As measured, CdAg2SiS4 (Pmn21) has a band gap of 2.56 eV (powder, diffuse reflectance).
Task: estimate the DFT (r2SCAN) result for CdAg<sub>2</sub>SiS<sub>4</sub> in No. 121.
Answer: theoretical lowest direct bandgap 1.522 eV